monoclinic BaHBr₂ [No. 10], V_Br× defect (14-fold site), 32-site supercell by DFT-HSE06 => theoretical widest DOS gap near the Fermi level E_F 4.162 eV, theoretical energy separation between the highest filled and lowest empty states 1.076 eV, cell spin magnetic moment 1 μ_B, largest local spin magnetic moment μ_spin 0.040 μ_B
delta′-SrSiO3 [P21/c], Ga substituting for Si (site 1 of 2), 1 in 8 by DFT-PBEsol => theoretical widest DOS gap near the Fermi level E_F 4.468 eV, theoretical energy separation between the highest filled and lowest empty states 0.000 eV
hexagonal TaRu₅ [No. 189], (101̄0) facet, 12.3 Å thin film by DFT-PBEsol => density of states within about 0.2 eV of the Fermi energy 1.125 states/eV per atom
MgNiN [P4/mmm], (110) surface, 6.6 Å film by PBEsol+SOC => specific surface energy 0.9 J m-2
monoclinic NbW₃S₈ [No. 6] by HSE06+D3(BJ) => density of states within about 0.4 eV of the Fermi energy 0.195 states/eV per atom
cubic EuHg [No. 221], (110) facet, 8.1 Å thin film by DFT-HSE06 => magnetic moment per atom 3.6 μB/atom
tetragonal neptunium diarsenide [No. 129], (100) facet, 9.8 Å thin film by DFT-PBEsol => specific surface energy 1.5 J m-2
monoclinic In₃GaTe₂Se₂ [No. 6] by r2SCAN+D3(BJ) => mean interatomic distance between selenium and its 3 nearest neighbouring atoms 2.622 angstrom, mean interatomic distance between tellurium and its 3 nearest neighbouring atoms 2.787 angstrom
rhombohedral VMoMnFeAl [No. 160], Ga_Al defect, on 1 of 7 sublattice sites by DFT-r2SCAN => density of states within about 0.4 eV of the Fermi energy 0.560 states/eV per atom
HfZr3Sb2As2 [P3m1], Ge substituting for As (next to 6 Zr), 1 in 8 by DFT-PBEsol => density of states within about 0.4 eV of the Fermi energy 0.347 states/eV per atom
tetragonal Ni₅InTe [No. 123] by DFT-PBEsol => density of states within about 0.4 eV of the Fermi energy 0.615 states/eV per atom
tetragonal Sr₂Au₄Ga₃Al [No. 115] by DFT-HSE06 => density of states within about 0.4 eV of the Fermi energy 0.377 states/eV per atom
In4Te2SeS [R3m], Al substituting for In (site 1 of 4), 1 in 16 by PBEsol+D3(BJ) (remark: doubtful: it includes the strain energy of another functional's geometry) => ΔE_sub -0.1 eV
rhombohedral Ag₂Cu₅ [No. 166], (101̄1) facet, 11.5 Å thin film by vdW-DF2 => workfunction 4.9 eV
Ca₆PdBi₂, thin (101̄0)-oriented layer, ca. 7 Å thick, in the ordered crystal's own setting, outermost Ca sites occupied by Y by DFT-r2SCAN => workfunction 3.2 eV
tetragonal LaRuGe [No. 129], Hᵢ× defect, 24-site supercell by rev-vdW-DF2 => density of states within about 0.4 eV of the Fermi energy 0.652 states/eV per atom
tetragonal Cs₄CrTe₄ [No. 121], (110) facet, 10.6 Å thin film by DFT-PBEsol => specific surface energy 0.2 J m-2
tetragonal NbNi [No. 123], (110) facet, 7.6 Å thin film by optB88-vdW => workfunction 4.4 eV
UCdO4 [Cmmm], (010) surface, 10.6 Å film by DFT-r2SCAN => specific surface energy 0.4 J m-2
orthorhombic VW₂GeSi₅ [No. 42], (100) facet, 6.8 Å thin film by DFT-HSE06 (remark: doubtful: it includes the strain energy of another functional's geometry) => specific surface energy 2.2 J m-2
β-gallium monoselenide [No. 194] by MGGAC => theoretical widest DOS gap near the Fermi level E_F 1.982 eV, theoretical energy separation between the highest filled and lowest empty states 1.982 eV; vs experiment: band gap 2.0 eV
LaSc2NO2 [P-3m1], (11-20) surface, 4.8 Å film by DFT-HSE06 (remark: doubtful: it includes the strain energy of another functional's geometry) => specific surface energy 1.8 J m-2
tetragonal Ag₈As [No. 139], (100) facet, 4.3 Å thin film by DFT (LDA) => workfunction 4.2 eV
Pt2Cu [Cmcm], (001) surface, 5.8 Å film by DFT-r2SCAN => workfunction 5.4 eV